Calculated properties

We ran SevenNet-l3i5 (machine-learned potential) on ThCN in #12 and found that its average volume per atom is 17.0 Å³/atom.

We ran PBEsol on LiMg14SbO16 in #123 and found that its average volume per atom is 9.8 Å³/atom.

In experiments on LuTaO4 (P2/c), the volume is 11.92 Å³/atom (diffraction). We ran PBEsol on M'-type LuTaO4 and found that its average volume per atom is 11.8 Å³/atom.

We ran r2SCAN on PSbO4 in #65 and found that its average volume per atom is 10.7 Å³/atom.

Experimentally, HfN (Fm-3m) at ambient pressure has a volume of 11.53 Å³/atom (diffraction). We ran PBE on rock-salt HfN in #225 (at p = 1.5 GPa) and found that its average volume per atom is 11.6 Å³/atom.

We ran PBE on GeSi2 in #119 (+2% uniaxial strain parallel to [001]) and found that its average volume per atom is 21.6 Å³/atom.

When WSiC2 in #8 (ε_biax = -2.4% in the (001) plane) is calculated with PBEsol, the average volume per atom is 11.1 Å³/atom.

In the lab, YTaO4 (P2/c) shows a volume of 12.22 Å³/atom (diffraction). We ran PBEsol on YTaO4 in #14 and found that its average volume per atom is 13.0 Å³/atom.